When BeZnCd2SeTe3 [Cm, no. 8] is calculated with r²SCAN+rVV10 (remark: doubtful: it includes the strain energy of another functional's geometry), the ΔHf is -0.51 eV per atom.
We ran optB88-vdW on CrNi4 [I4/m] (remark: doubtful: it includes the strain energy of another functional's geometry) and found that its ΔHf is -0.02 eV per atom.
When Nb3W3Ga2 [R32, no. 155] is calculated with SevenNet-l3i5 (machine-learned potential), the ΔHf is -0.14 eV per atom.
When K3Ag2AuAs2 [C2/m, no. 12] is calculated with HSE06, the ΔHf is -0.47 eV per atom.
When post-perovskite MgGeO3 [Cmcm] is calculated with HSE06, the ΔHf is -2.11 eV per atom. Experimentally, MgGeO3 (phase not stated) has a formation enthalpy of -1208.3 kJ/mol (298 K).
We ran MS-B86bl on ordered In0.5Ga0.5Te [P-3m1, no. 164] (remark: doubtful: it includes the strain energy of another functional's geometry) and found that its ΔHf is -0.32 eV per atom.
When Y5Ga3Ge [Cm, no. 8] is calculated with optB88-vdW (remark: doubtful: it includes the strain energy of another functional's geometry), the ΔHf is -0.68 eV per atom.
When a two-dimensional (2D) nanosheet of Nb3Se2 [I4/mmm, no. 139] (layer number N = 1) is calculated with TM (remark: doubtful: it includes the strain energy of another functional's geometry), the ΔHf is -0.66 eV per atom.
When YIr3AlB [P63/mmc, no. 194] is calculated with r2SCAN, the ΔHf is -0.65 eV per atom.
When YLuGe2O7 [C2, no. 5] is calculated with mBEEF, the ΔHf is -2.91 eV per atom.
We ran HSE06 on Hf4IrAu [P4/mmm] (remark: doubtful: it includes the strain energy of another functional's geometry) and found that its ΔHf is -0.59 eV per atom.
When Sc2ZrPd3 [P4/mmm, no. 123] is calculated with r2SCAN, the ΔHf is -0.81 eV per atom.
When BaPt [P63/mmc, no. 194] is calculated with SCAN, the ΔHf is -0.92 eV per atom.
We ran PBEsol on ordered Cs0.6Rb0.4I [C2/m, no. 12] and found that its ΔHf is -1.68 eV per atom.
We ran r²SCAN+SOC on BaLa2Zn3 [P4/mmm, no. 123] (remark: doubtful: it includes the strain energy of another functional's geometry) and found that its ΔHf is -0.27 eV per atom.
When Ga7N4P3 [R3m, no. 160] is calculated with HSE06, the ΔHf is -0.26 eV per atom.
We ran PBEsol on Cs4F3Br [Pmmm, no. 47] and found that its ΔHf is -2.39 eV per atom.
We ran r2SCAN on Sr2Ag6Sn [P-3m1, no. 164] and found that its ΔHf is -0.25 eV per atom.
We ran LDA on V3Mn [Fm-3m, no. 225] (remark: doubtful: it includes the strain energy of another functional's geometry) and found that its ΔHf is -0.16 eV per atom.
We ran PET-OMAD-S (machine-learned potential) on Ti4Zn2AlGa5 [Cm] and found that its ΔHf is -0.46 eV per atom.
When Y2SnTe4 [C2/m, no. 12] is calculated with PBEsol, the ΔHf is -1.05 eV per atom.
We ran MACE-MPA-0 (machine-learned potential) on PdFe2Cu2Ni2 [P-1] and found that its ΔHf is 0.02 eV per atom.
When Ge2TiSiO8 [Pmmm] is calculated with SevenNet-0 (machine-learned potential), the ΔHf is -2.22 eV per atom.
When Na2Sc2TiSn3O12 [R3, no. 146] is calculated with PBEsol, the ΔHf is -2.43 eV per atom.
We ran PBEsol on Zr3MoC2N2 [Cm, no. 8] and found that its ΔHf is -1.15 eV per atom.
When AlB2-type magnesium diboride [P6/mmm, no. 191] is calculated with r²SCAN+rVV10, the ΔHf is -0.19 eV per atom. Experimentally, it has a formation enthalpy of -51.5 kJ/mol (calorimetry).
When Hf2B3C [Imm2, no. 44] is calculated with PBEsol, the ΔHf is -0.73 eV per atom.
When PdCu2Au2 [C2/m] is calculated with PBEsol, the ΔHf is -0.07 eV per atom.
When CsRb3Tl2Cl10 [Pmm2, no. 25] is calculated with HSE06, the ΔHf is -1.43 eV per atom.
We ran r²SCAN+rVV10 on RhPt2CuNi4 [I4/mmm, no. 139] and found that its ΔHf is -0.06 eV per atom.
When PtCu4 [I4/mmm, no. 139] is calculated with HSE06 (remark: doubtful: it includes the strain energy of another functional's geometry), the ΔHf is -0.09 eV per atom.
We ran MACE-MPA-0 (machine-learned potential) on La3RhO7 [Cmcm] and found that its ΔHf is -2.76 eV per atom.